Computed values

[WC] ZrBaF6 in Fm-3m, -1.5% biaxial strain parallel to (110): theoretical E_g = 7.11 eV
[HSE06] BaWO4 in Cmcm: theoretical E_g = 3.40 eV
[B1WC] dolomite-type CdMgC2O6, uniaxial strain ε = -4.5% along [11-20]: theoretical E_g = 5.33 eV
[RS-DDH] AlTlF6 in R-3: theoretical E_g = 7.43 eV
[HSE06] NpAsTe in P4/nmm, +3% uniaxial strain along [001], other dimensions held: theoretical E_g = 0.00 eV
[HSE06] Sr3MoO6 in P21/c, at 2 GPa: theoretical E_g = 3.71 eV
[LDA] AlGa4Ir in I4/mcm, -1.2% biaxial strain parallel to (001): theoretical E_g = 0.00 eV
[MS-PBEl] CoAl5 in P-3m1, on the lattice of PtAl5: theoretical E_g = 0.00 eV
[r2SCAN] TaNb2MoCo8 in P3m1, at 10 GPa: theoretical E_g = 0.00 eV
[SCAN0] tetragonal TiCaO3 in I4/mcm, uniaxial strain ε = -0.75% along [001]: theoretical E_g = 4.90 eV; vs measured: unstrained TiCaO3 (orthorhombic perovskite, Pnma): band gap = 3.62 eV (powder, 300 K, UV-vis diffuse reflectance)
[rev-vdW-DF2] C8H18N2Te4 in C2/m, at 2 GPa: theoretical E_g = 0.34 eV
[r²SCAN+D3(BJ)] C12H7NO3 in P-1: theoretical E_g = 2.17 eV
[DD-RSH-CAM] Al2In3PSb4 in Cm, under +4.5% shear between [010] and [001]: theoretical E_g = 0.73 eV
[HSE06+D3(BJ)] C12H16CdN2S8 in C2/m: theoretical E_g = 2.41 eV
[TM] MgGeO3 in R3, -3.6% biaxial strain parallel to (0001): theoretical E_g = 3.35 eV; vs measured: unstrained MgGeO3 (Pbca): optical gap = 5.68 eV (polycrystal, 295 K, diffuse reflectance)
[GAM] Pt3Au4 in Imm2, in the unit cell of Ru4Pt3: theoretical E_g = 0.00 eV
[LDA] C4Cl3CoO4Si in R3, uniaxial strain ε = +1.5% along [11-20]: theoretical E_g = 3.80 eV
[r2SCAN] orthorhombic Ta3N5, uniaxial strain ε = -1.5% along [001]: theoretical E_g = 1.62 eV
[HSE06] HgPb4Te5 in I4/mmm: theoretical E_g = 0.00 eV
[WC] Li9NTe3 in Pm-3m: theoretical E_g = 1.83 eV
[HSE06] IrMn2O4 in Imma, ordered, space group Imma, 62% unlike pairs (remark: not the ground state): theoretical E_g = 0.00 eV
[r2SCAN] La8P3NS3 in R-3m: theoretical E_g = 0.00 eV
[vdW-DF-cx] TaNbNi2Si2 in Pmn21, at 4 GPa: theoretical E_g = 0.00 eV
[BEEF-vdW] BaCaCd2Bi4 in Imma: theoretical E_g = 0.00 eV